A (100) slab of Cs2TiBr5I in I4mm (11.5 Å thick layer) was studied in PET-MAD-S 1.6 (machine-learned potential), where its surface energy equals 0.11 J/m2. A (001) slab of Zr3As2 in Pnma (10.1 Å thick layer) was studied in r²SCAN, where its surface energy equals 1.85 J/m2. A neutral O vacancy (4-fold site) in Sr2CdTeO6 in C2/m (30-atom cell, from the pure elements) was studied in r²SCAN, where its formation energy equals 3.26 eV. Within WC, K_Ba in BaMg2Ga6 in Immm (1 out of 4) is found to have a density of states within about 0.4 eV of the Fermi level of 0.330 states/eV per atom. Within PET-OMat-S (machine-learned potential), GdCuGe in P63/mmc is found to have a formation energy of -0.69 eV/atom. Within r²SCAN, a (110) slab of SrCaInN in Cmcm (10.6 Å thick layer) is found to have a mean distance to the nearest neighbour of 2.521 Å, a distance between the film's outermost nuclei of 9.396 Å and a shortest distance between two atoms of 2.253 Å. Within HSEsol, a two-dimensional (2D) nanosheet of ordered InSiTe2.5S0.5 (remark: doubtful) is found to have an ionization potential of 5.81 eV. Within r2SCAN+D3(BJ), Zr_I⁰ in ZrIBr2 in Amm2 (32-atom supercell, referenced to the pure elements) is found to have a formation energy of 5.66 eV. AgInTe2 (silver indium ditelluride) in I-42d was studied in HSE06, where its theoretical widest gap near the Fermi level equals 0.981 eV and its theoretical gap between filled and empty levels equals 0.981 eV. In the lab, AgInTe2 (I-42d) shows a band gap of 0.96 eV. HfZrTiS3Se3 in Cm was studied in r2SCAN+D3(BJ), where its volume equals 22.7 Å³/atom. Within r²SCAN, ordered Cd0.2Zn0.8S0.4Te0.6 in Cm is found to have an electron effective mass of 0.14 m_e. Zn_Au in delta-AuSn (1 out of 16) was studied in r²SCAN, where its lattice constant a equals 4.371 Å, its lattice constant c equals 5.537 Å, its mean distance from the doped site to its 8 nearest neighbours equals 2.829 Å and its change in volume per atom equals -0.408 %. Cu6InSi in Pmm2 was studied in HSE06, where its density of states within about 0.4 eV of the Fermi level equals 0.229 states/eV per atom. Within HSE06, Fe_Si in Si2CN4 in Pc (1 out of 8) (remark: doubtful: two programs disagree under PBEsol) is found to have a substitution energy of 4.96 eV. Within r2SCAN+rVV10, Ti_As (3-fold site) in As2Se3 (diarsenic triselenide) in C2/m (1 out of 12) is found to have a lattice constant a of 13.63 Å, a lattice constant b of 3.735 Å, a lattice constant c of 9.568 Å, a mean distance from the doped site to its 3 nearest neighbours of 2.521 Å and a change in volume per atom of 0.337 %. Within r²SCAN, Zr2Al3 in P4/m is found to have a formation energy of -0.53 eV/atom. As measured, Zr2Al3 (orthorhombic Zr2Al3 type (oF40), Fdd2) has a formation enthalpy of -298 kJ/mol (298 K, solution calorimetry in liquid Al). SrLa5In6 in Immm was studied in HSE06, where its density of states within about 0.4 eV of the Fermi level equals 0.514 states/eV per atom. Pt_Ta⁰ (next to 6 Pt, 2 Rh and 4 Ta) in Ta6RhPt5 in Immm (36-atom supercell, referenced to the pure elements) was studied in PET-OMAD-S (machine-learned potential), where its formation energy equals 0.09 eV. A (11-20) slab of CrIr in P-6m2 (12.0 Å thick layer) was studied in r²SCAN (remark: doubtful: the cells may be in different spin or electronic states, so their differences needn't come from the stated change), where its density of states within about 0.2 eV of the Fermi level equals 0.977 states/eV per atom. Within LDA, a neutral Cd vacancy (site 4 of 6) in Cd6STe5 in P3m1 (36-atom cell, from the pure elements) (remark: doubtful: it includes the strain energy of another functional's geometry) is found to have a formation energy of 2.60 eV. Within PBEsol+DMFT, Si_Se⁰ (4-fold site) in ordered Zr0.5Ti0.5SiSe in P4mm (24 atoms/cell) is found to have a largest lasting moment of a d shell in the paramagnet of 0.073 μB and a largest instantaneous moment of a d shell of 1.581 μB. Al substituting for Ga (11-fold site) in CaPd4Ga6 in P-6m2 (16.7% Al) was studied in HSE06, where its density of states within about 0.4 eV of the Fermi level equals 0.297 states/eV per atom. The (100) surface of LaPtAuSi2 in P4/nmm (8.6 Å film) was studied in PBEsol, where its work function equals 4.19 eV. A (10-10) slab of Al3As2Sb in P63mc (10.7 Å thick layer) was studied in r2SCAN+rVV10, where its ionization potential equals 4.99 eV. A two-dimensional (2D) nanosheet of CdI2-type vanadium dibromide in P-3m1 (1-layer) was studied in PET-OMat-S+D3(BJ) (machine-learned potential) (remark: not the ground state), where its cleavage energy equals 0.27 J/m2. B2AsP in P-4m2 was studied in PBEsol, where its density equals 4.218 g/cm³, its mean distance to the nearest neighbour equals 1.995 Å, its mean distance from P to its 4 nearest neighbours equals 1.977 Å and its mean distance from As to its 4 nearest neighbours equals 2.049 Å. Within r²SCAN, Ta_Na⁰ in NaSr3TaO6 in R-3c (44-atom supercell, referenced to the pure elements) is found to have a formation energy of 3.61 eV. Within r2SCAN+SOC, a (100) slab of Zr6MoAg in C2/m (9.3 Å thick layer) is found to have a theoretical band gap of 0.00 eV. Within HSE06, V_Ni⁰ in Ir3NiB3 in R-3 (28 atoms/cell) is found to have a density of states within about 0.4 eV of the Fermi level of 0.285 states/eV per atom. The (0001) surface of CrRh2 in P63/mmc (19.1 Å film) was studied in r²SCAN, where its theoretical band gap equals 0.00 eV. Within HSE06, Si_Pd⁰ (11-fold site) in BaPd6Si4 in P-6m2 (33 atoms/cell) is found to have a density of states within about 0.4 eV of the Fermi level of 0.337 states/eV per atom. Pt5PdZn4 in P4/mmm was studied in HSE06, where its theoretical band gap equals 0.00 eV.